Computed values

## Co2Pt5Ni [I4/mmm]
PET-OMat-S (machine-learned potential) results
atomic volume: 14.1 Å³/atom

## SnSi7 [R3]
PET-OMat-S (machine-learned potential) results
atomic volume: 19.8 Å³/atom

## NaZrAsO5 [C2/c]
r²SCAN0+SOC results
atomic volume: 13.4 Å³/atom

## 4H-SiC
GGA-PBEsol results
atomic volume: 10.3 Å³/atom
expt.: SiC (R3m): volume 10.36 Å³/atom (diffraction)

## Mg7ZnGe4 [P-43m]
HSE results
atomic volume: 21.2 Å³/atom

## KTlPbI4 [Cm]
PBE0 results
atomic volume: 45.0 Å³/atom

## In3SiCN3 [Pm]
PET-OMat-S (machine-learned potential) results
atomic volume: 14.3 Å³/atom

## BiTi2 [I4/mmm], (100) plane strained biaxially by +1%
r²SCAN results
atomic volume: 20.6 Å³/atom

## CuLaBaO4 [I4mm]
OFR2 results
atomic volume: 13.7 Å³/atom

## Li4RbCsAsP [Pmm2]
rVV10+SOC results
atomic volume: 25.2 Å³/atom

## Ge2SiN4 [Imma], (001) plane strained biaxially by -0.75%
r²SCAN results
atomic volume: 9.2 Å³/atom

## CuAu-I-type PdMn, +2% [001] uniaxial strain
PET-OMat-S (machine-learned potential) results
remark: doubtful: it relaxed to a cell whose proportions differ from the given one's by over 8%
atomic volume: 15.2 Å³/atom
expt.: unstrained PdMn (P4/mmm): volume 14.84 Å³/atom (diffraction)